Computed values

Calculations on CaMgHg2Zn3S7 in Cm (at 0.5 GPa) with DFT-HSE06 yield a theoretical band gap of 2.4 eV.
With OFR2, we obtain for monoclinic Pt2Pd2Co5 in No. 12 a theoretical band gap of 0.0 eV.
With rVV10, we obtain for orthorhombic V2TiReS8 in No. 38 a theoretical band gap of 0.0 eV.
Calculations on rhombohedral BaMgSeSO8 in No. 146 (at a pressure of 7.5 GPa) with DFT-HSE06 yield a theoretical band gap of 6.7 eV.
With DFT-PBEsol, we obtain for Y2Sc2InN5 in Imm2 a theoretical band gap of 0.5 eV.
Calculations on hexagonal YIrAl in No. 189 with HSEsol yield a theoretical band gap of 0.0 eV.
With DFT-HSE06, we obtain for Sc8ZrN6 in R-3 (at 3 GPa) a theoretical band gap of 0.0 eV.
With DFT (LDA), we obtain for monoclinic ordered Si2Se2.5S0.5 in No. 12 a theoretical band gap of 0.0 eV.
With DFT-HSE06, we obtain for inverse perovskite Ti3InN (uniaxial [001] strain of -1.6%) a theoretical band gap of 0.0 eV.
With B3PW91, we obtain for hexagonal Ba3As2Sb in No. 189 a theoretical band gap of 1.2 eV.
Calculations on cubic Kr (krypton) in No. 225 (at a pressure of 4.5 GPa) with HSE06+D3 yield a theoretical band gap of 9.1 eV. As measured, Kr (solid) at ambient pressure has a band gap of 11.6 eV (direct).
With GW (G₀W₀@PBEsol), we obtain for trigonal Li2SnF6 (lithium hexafluorostannate) in No. 150 ((10-10) biaxial strain, ε = +2%) a theoretical band gap of 9.6 eV.
With HSE12, we obtain for triclinic Ni12AlAgCu2 in No. 2 a theoretical band gap of 0.0 eV.
With DFT-PBEsol, we obtain for hexagonal BaSe (barium monoselenide) in No. 186 a theoretical band gap of 2.2 eV. As measured, BaSe (Fm-3m) has a band gap of 3.58 eV.
Calculations on tetragonal Rb2VBr5 in No. 107 with PBEsol+SOC (remark: doubtful: so small a gap may close between the k-points) yield a theoretical band gap of 0.0 eV.
Calculations on cubic CaCu in No. 221 with DFT-HSE06 yield a theoretical band gap of 0.0 eV.